| compound | space group | case | method | remark | result | experiment |
|---|---|---|---|---|---|---|
| MnReO5 | C2/c | - | r2SCAN | - | magnetic moment 0.00 μ_B/atom | - |
| YNiB4 | Pbam, #55 | - | r2SCAN | - | magnetic moment 0.00 μ_B/atom | - |
| Mg3B2N4 | Ccce | (114) surface | r2SCAN | - | ionization potential (IP) 3.39 eV | - |
| SiO2 | C2/m, #12 | - | r²SCAN+rVV10 | with most of the surface rearranged | surface energy weighted by Wulff facet area fractions 0.63 J/m^2; Wulff area fraction of the main facet family 65 %; Wulff shape flatness 3.23; elongation of the equilibrium morphology 1.4; formation energy E_f of 5 nm NPs -2.888 eV per atom | SiO2 (amorphous): mean surface energy 0.27 J/m² (surface enthalpy) |
| NbMoGe2Sb2 | Pmma, #51 | - | r2SCAN | - | mean atomic volume 18.7 Å³/atom | - |
| Cs2MgI2Cl2 | I4/mmm | - | r2SCAN | - | enthalpy of formation -1.92 eV per atom | - |
| AgMgPO4·H2O | Pc | - | HSE06 | - | calculated minimum direct band gap 4.08 eV; calculated band gap with SOC 3.75 eV; crystallographic density Dx 3.69 g/cc; ΔE vs. competing phases 15 meV per atom | - |
| Cd6Te5S | P31m, #157 | - | r²SCAN+rVV10 | - | incompressibility 45 GPa | - |
| SnS2 | R-3m, #166 | - | r²SCAN+rVV10 | - | incompressibility 35 GPa | SnS2 (P-3m1): bulk modulus 27.9 GPa |
| Ba9Pd6O2 | R-3, #148 | - | PBEsol | - | enthalpy of formation -0.94 eV per atom | - |
| La24V7O45(BO3) | P1, #1 | - | HSE06 | - | calculated band gap 2.65 eV | - |
| LaReB4 | Pbam, #55 | (110) face | r²SCAN+rVV10 | - | E_surf 2.36 J/m^2 | - |
| AuAlTe2 | I-42d, #122 | - | HSE06+D3 | - | enthalpy of formation -0.29 eV per atom | - |
| GaTiO3F | P4_2/m, #84 | face: (6 6 1) | a learned potential, on slabs that it relaxed and DFT didn't | - | weighted surface energy ⟨γ⟩ from the Wulff construction (slabs optimised with an ML potential, not with DFT) 0.65 J/m^2; area fraction of the dominant facet family in the Wulff shape (MLIP-relaxed slabs, no DFT relaxation) 82 %; equilibrium crystal shape (ECS) flatness (slabs relaxed by ML potential, not DFT) 1; elongation of the equilibrium crystal shape from slabs relaxed with a machine-learned potential rather than DFT 2.83; sphericity Ψ of the Wulff construction from slabs optimized with a machine-learned interatomic potential and not with DFT 0.76; area fraction of {661} facets in the Wulff shape (MLIP-relaxed slabs, no DFT relaxation) 0.00 % | - |
| AlV2O6(OH) | Cmmm, #65 | - | a fit to the RPA's screening (on r²SCAN's bands) | - | range-separation parameter 1.13 Å⁻¹ | - |
| CsAg2VSeS3 | Pna2_1, #33 | - | r²SCAN+rVV10 | - | enthalpy of formation -0.79 eV per atom | - |
| Mo2AlGe2 | P4/mbm, #127 | - | r2SCAN | - | crystallographic density Dx 7.95 g/cc; ΔE vs. competing phases 307 meV per atom; atomization energy per atom 4.43 eV per atom; density of states at the Fermi level 0.53 per eV per atom | - |
| monoclinic Cu2GeS3 | - | - | HSE06 | - | calculated band gap 1.20 eV | band gap 1.59 eV (exciton photoluminescence) |
| Mg6Cr2RhV9O24 | P-1, #2 | - | r²SCAN+U | - | crystallographic density Dx 4.42 g/cc; ΔE vs. competing phases 27 meV per atom | - |
| ScTa3N6 | Ia-3, #206 | - | TASK | - | calculated TASK band gap indirectness (E_dir − Eg) 0.16 eV | - |
| AgBi12Ga11O48 | Cmmm, #65 | - | HSE06 | the magnetic order is undecided | magnetic moment 0.03 μ_B/atom | - |
| Mg2Se3S | R-3, #148 | - | SCAN | - | enthalpy of formation -1.00 eV per atom | - |
| Mg7Be8InS16 | P-4, #81 | - | r²SCANh | - | enthalpy of formation -1.32 eV per atom | - |
| Rb2Na | P63/mmc | (11-23) surface | r²SCAN+rVV10 | - | E_surf 0.10 J/m^2 | - |
| AlTe | P6_3/mmc, #194 | - | r2SCAN | - | enthalpy of formation -0.47 eV per atom | - |
| PbLa7GaAl7O24 | R3, #146 | - | r²SCANh | - | enthalpy of formation -3.36 eV per atom | - |
| MgW6O12 | R-3 | - | HSE06 | - | calculated minimum direct band gap 2.17 eV | - |
| AgBeAlTe3 | P21 | - | r²SCAN+rVV10 | - | crystallographic density Dx 5.31 g/cc; ΔE vs. competing phases 24 meV per atom; atomization energy per atom 3.43 eV per atom | - |
| Al6CrO12 | R-3, #148 | - | r²SCAN+rVV10 | - | crystallographic density Dx 4.09 g/cc; ΔE vs. competing phases 180 meV per atom; atomization energy per atom 6.02 eV per atom | - |
| CdPdSn2O7 | Cmcm, #63 | - | r²SCAN+rVV10 | - | mean atomic volume 11.4 Å³/atom | - |
| La2PF2 | P-3m1, #164 | - | PBEsol | - | modulus of rigidity (G) 41 GPa; Young's modulus (Y) 107 GPa | - |
| Th2N | R-3m, #166 | - | r2SCAN | - | modulus of rigidity (G) 37 GPa; Young's modulus (Y) 94 GPa | - |